First-principles data

We ran optB88-vdW on N (elemental nitrogen) (C222_1) (under 1 GPa pressure) (remark: without LO-TO splitting) and found that its top zone-centre optical mode is 2430 cm⁻¹. Experiment gives N2 (Pa-3) at ambient pressure a highest zone-centre phonon of 2328 cm⁻¹ (Raman).